Computed values

BrCLaN$_{2}$ (space group P2$_{1}$/m)
functional: strained cells' stresses (r2SCAN)
longitudinal modulus used as AMSET input: 129 GPa

CdO$_{4}$Rb$_{2}$Sn (space group I-4)
functional: r2SCAN meta-GGA
density ρ: 4.99 g/cm^3
energy relative to competing phases: 47 meV atom⁻¹
E$_{coh}$: 3.73 eV per atom

Ba4BiS2 (space group Cmcm)
functional: r2SCAN meta-GGA
remark: the magnetic order is undecided
net magnetization: 0.14 μ_B/atom

Cd$_{2}$CuGaS$_{4}$(102) surface (space group I-42m)
functional: r2SCAN meta-GGA
ionisation energy: 5.31 eV

Br$_{2}$Ca$_{2}$Se (space group P-3m1)
functional: HSE06+D3
calculated E$_{g}$: 4.19 eV

Cs$_{3}$FeO$_{3}$ (space group P2$_{1}$/c)
functional: r2SCAN meta-GGA
rigidity modulus: 11 GPa
E: 30 GPa

Cd$_{3}$STe$_{2}$ (space group P3m1)
functional: r2SCAN meta-GGA
net magnetization: 0.00 μ_B/atom

LiH2PO3 (space group Pna21)
functional: r2SCAN meta-GGA
rigidity modulus: 16 GPa
E: 41 GPa

AlC$_{2}$Hf$_{4}$ (space group Cmcm)
functional: r2SCAN meta-GGA
intermediate principal plasma energy normalized to the largest: 0.61
total solar absorptance of a smooth, flat surface: 51 %
luminous transmittance in daylight (10 nm film): 33 %
Q$_{LSP}$ (−ε′/ε″) at 633 nm: 0.00
reflectance at 633 nm: 44 %
reflectivity difference ΔR between polarisations at λ = 633 nm: 3 points

Mo$_{3}$N$_{4}$Zr (space group Pm-3m)
functional: r2SCAN meta-GGA
mean absorption cross section per unit volume of a small sphere in water at wavelengths from 400 to 700 nm: 21.1 μm² per μm³

AlSiSe3 (space group P-31m)
functional: r2SCAN+D4
density ρ: 4.23 g/cm^3
energy relative to competing phases: 2 meV atom⁻¹

yavapaiite-type BaGeO$_{8}$P$_{2}$
functional: r2SCAN+U
bulk modulus K: 82 GPa

η-Hf$_{3}$N$_{2}$ (space group R-3m)
functional: r2SCAN with the coupling to phonons
Sommerfeld constant γ from r2SCAN: 3.83 mJ/(mol K²)

BaCuTe$_{3}$Y (space group Cmcm)
functional: r2SCAN meta-GGA
net magnetization: 0.00 μ_B/atom

C$_{2}$F$_{4}$(11-1) surface (space group P2$_{1}$/c)
functional: r2SCAN+rVV10
specific surface energy: 0.11 J/m2

pyrophanite (MnTiO3) (space group R-3)
functional: derived from Berry phases for the Born charges (r2SCAN+U)
largest principal Born effective charge of Ti: 5.72 e

Ni$_{3}$Sn$_{4}$(112) surface (space group C2/m), NM calculation
functional: r2SCAN meta-GGA
electron work function: 4.43 eV

AlO$_{4}$W (space group C2/m)
functional: r2SCAN+U with the gap of HSE06, with independent particles
optical constant k of the film at 365 nm: 0.04
refractive index n of the film at 365 nm: 2.89

kesterite-type Cu$_{2}$Se$_{4}$SnZn
functional: HSE06 hybrid DFT
calculated E$_{g}$: 0.88 eV
expt.: band gap 1.05 eV (kesterite, direct, at zone centre, diffuse reflectance and transmission)

huntite-type B$_{4}$Ga$_{3}$O$_{12}$Y
functional: r2SCAN with independent particles and HSE06's gap, at long wavelengths
long-wavelength birefringence in the independent-particle approximation: 0.060
independent-particle refractive index in the long-wavelength limit: 1.77

Ga$_{2}$GeO$_{5}$ (space group P-1)
functional: DD-RSH-CAM with spin-orbit coupling
calculated E$_{g}$: 6.23 eV

CdAlBiTe (space group R3m)
functional: r2SCAN meta-GGA
net magnetization: 0.00 μ_B/atom

MgMnTe2 (space group P-4m2)
functional: r2SCAN+rVV10
bulk modulus K: 40 GPa

FO$_{4}$Sb$_{3}$ (space group Pc), NM calculation
functional: r2SCAN meta-GGA
calculated smallest valence-to-conduction band separation at the same k-point: 3.33 eV

α-C$_{3}$Mg$_{2}$
functional: r2SCAN meta-GGA
bulk modulus K: 96 GPa
expt.: C3Mg2 (C2/m): bulk modulus 103 GPa (powder, X-ray diffraction in a diamond anvil cell)

Cd2SbTe (space group P-6m2)
functional: r2SCAN+rVV10, from the Fermi surface
average plasma frequency: 4.62 eV

Hf$_{3}$NSn (space group Cmcm)
functional: r2SCAN, from the Fermi surface
average plasma frequency: 3.48 eV

Au$_{3}$CaGe (space group P4/nmm)
functional: r2SCAN+rVV10
V/N: 20.5 Å³ per atom

Zn2GeS4 (space group I-4)
functional: HSE06 hybrid DFT
net magnetization: 0.00 μ_B/atom

Mg$_{2}$Y$_{3}$Zn$_{9}$ (space group Immm)
functional: r2SCAN+rVV10
net magnetization: 0.00 μ_B/atom

Li2PdO2 (space group Immm)
functional: HSE06 hybrid DFT
calculated smallest valence-to-conduction band separation at the same k-point: 3.79 eV
density ρ: 4.93 g/cm^3
energy relative to competing phases: -96 meV atom⁻¹
expt.: density 4.85 g/cm³ (Li2CuO2 type, single crystal, X-ray density, single-crystal X-ray diffraction)

samarium scandium oxide (space group Pnma, #62)
functional: PBE0
remark: 4f levels left out
calculated E$_{g}$: 7.02 eV
expt.: SmScO3 (Pnma): optical gap 5.55 eV (from extrapolating the direct absorption edge, at an unstated temperature, by spectroscopic ellipsometry, on a film)